Calculated properties

At the vdW-DF-cx level, cubic Laves phase Al2Ca (under an applied pressure of 1.5 GPa) shows an atomic volume of 21 Å³ per atom. When Al2Ca (Fd-3m) at ambient pressure is measured, the volume is 21.49 Å³/atom (diffraction).